| Crystal | Space group | System | Theory | Remark | Result | measured |
|---|---|---|---|---|---|---|
| NbBiBa$_{2}$O$_{6}$ | R-3, rhombohedral | (0001) biaxial strain, ε = -1% | HSE06 hybrid DFT | - | calculated smallest direct gap 3.191 eV | NbBiBa2O6 (double perovskite, R-3): smallest direct gap 3.24 eV (film, UV-vis transmission and reflection) |
| NaBaTeF | P4/nmm | - | QSGW | - | calculated smallest direct gap 4.731 eV | - |
| InScSe$_{2}$ | P6$_{3}$/mmc, hexagonal | (0001) biaxial strain, ε$_{∥}$ = +2%, ε$_{⊥}$ = 0 | B1WC | - | calculated smallest direct gap 1.626 eV; energy relative to the unstrained cell 5.767 meV/atom; mean in-plane stress, positive in tension 2.057 GPa | - |
| AgYTe$_{2}$ | C2/m, monoclinic | - | rSCAN | - | calculated smallest direct gap 1.421 eV | - |
| PbIn$_{2}$Br$_{2}$I$_{2}$ | C2/m, monoclinic | - | M05 | - | calculated smallest direct gap 3.103 eV | - |
| FePS | P21/c | - | mTASK | - | calculated smallest direct gap 1.036 eV | - |
| Hg$_{2}$LiNaI$_{6}$ | Cm, monoclinic | - | r2SCAN0 | - | calculated smallest direct gap 3.250 eV | - |
| ordered Sc$_{0.5}$Al$_{0.5}$N | P3m1, trigonal | at 7.5 GPa | GW (G₀W₀@HSE06) | - | calculated smallest direct gap 5.090 eV | - |
| CdGaAlSSe3 | P1 | +2% biaxial strain in the (001) plane | AM05 | - | calculated smallest direct gap 1.830 eV | - |
| GaAl$_{3}$In$_{2}$As$_{4}$P$_{2}$ | Cm, monoclinic | at 2 GPa | evGW@r2SCAN | - | calculated smallest direct gap 1.686 eV | - |
| Pd$_{2}$Rb$_{3}$KH$_{4}$ | Amm2, orthorhombic | - | DFT (PBEsol) | - | calculated smallest direct gap 1.085 eV | - |
| ZnMg$_{2}$O$_{3}$ | Immm, orthorhombic | - | HSE06 hybrid DFT | - | calculated smallest direct gap 5.359 eV | - |
| AlIrFeHf | F-43m, cubic | - | PBEsol+SOC | doubtful: the gap is so narrow that the bands may be crossed or inverted | calculated smallest direct gap 0.127 eV | - |
| Al$_{3}$PAsSb | C222, orthorhombic | - | HSE06 hybrid DFT | - | calculated smallest direct gap 1.517 eV; hole mass (harmonic mean over directions) 0.272 m_e | - |
| ordered In$_{0.875}$Al$_{0.125}$As | F-43m, cubic | - | evGW@r2SCAN | - | calculated smallest direct gap 0.630 eV | - |
| half-Heusler RuNbSb | - | (001) biaxial strain, ε$_{∥}$ = -3.6%, ε$_{⊥}$ = 0 | HSE06 hybrid DFT | - | calculated smallest direct gap 2.172 eV | - |
| YSc3GaN5 | R3m | - | HSE06 hybrid DFT | - | calculated smallest direct gap 2.311 eV | - |
| ferroelectric orthorhombic HfO$_{2}$ | - | (001) biaxial strain, ε$_{∥}$ = -3%, ε$_{⊥}$ = 0 | r2SCAN meta-GGA | - | calculated smallest direct gap 5.100 eV | unstrained HfO2 (monoclinic, P21/c): smallest direct gap 5.61 eV (powder, 300 K, diffuse reflectance) |
| InGaAl3N5 | R3m | +3% biaxial strain in the (0001) plane | vdW-DF3-opt2 | - | calculated smallest direct gap 1.313 eV | - |
| NS | P2$_{1}$/c, monoclinic | - | HSE06+D3 | doubtful: a label or description may not fit the structure that was computed | calculated smallest direct gap 3.976 eV | - |
| Zn$_{3}$MgSe$_{2}$Te$_{2}$ | P3m1, trigonal | (0001) biaxial strain, ε = -2.4% | evGW@r2SCAN | - | calculated smallest direct gap 2.246 eV | - |
| ScZn3GaSe6 | R3m | - | TPSSh | - | calculated smallest direct gap 0.263 eV | - |
| ZnSe | R3m, rhombohedral | - | HSE06 hybrid DFT | - | calculated smallest direct gap 2.363 eV | ZnSe (F-43m): band gap 2.7 eV (bulk) |
| ordered Mg$_{0.8}$Zn$_{0.2}$O | R-3m, rhombohedral | (0001) biaxial strain, ε = -1.6% | HSE06 hybrid DFT | - | calculated smallest direct gap 5.449 eV | - |
| In$_{2}$SSe$_{2}$ | I4$_{1}$md, tetragonal | - | r2SCAN0 | - | calculated smallest direct gap 3.232 eV | - |
| CdAs$_{2}$ | I4$_{1}$22, tetragonal | - | r2SCAN meta-GGA | - | calculated smallest direct gap 1.179 eV | - |
| CsSiS$_{3}$ | P-1, triclinic | +1.5% strain along [100], no Poisson relaxation | HSE06 hybrid DFT | - | calculated smallest direct gap 3.556 eV | - |
| Zn$_{4}$HgSeTe$_{4}$ | Cm, monoclinic | (001) biaxial strain, ε = +1.5% | vdW-DF3-opt2 | - | calculated smallest direct gap 0.295 eV | - |
| SnPb$_{2}$Mg$_{2}$S$_{5}$ | R3m, rhombohedral | +2.4% strain along [0001], no Poisson relaxation | HISS | - | calculated smallest direct gap 1.605 eV; energy relative to the unstrained cell 4.648 meV/atom; uniaxial stress, positive in tension 2.745 GPa | - |
| scheelite WCaO$_{4}$ | - | ε_[001] = +1%, uniaxial | DFT (PBEsol) | - | calculated smallest direct gap 4.099 eV | - |
| PtSnHfSe$_{6}$ | R3, rhombohedral | - | HSE12s | - | calculated smallest direct gap 1.834 eV | - |
| Sc$_{4}$Ba$_{3}$O$_{9}$ | R-3, rhombohedral | - | HSE06 hybrid DFT | - | calculated smallest direct gap 5.377 eV | - |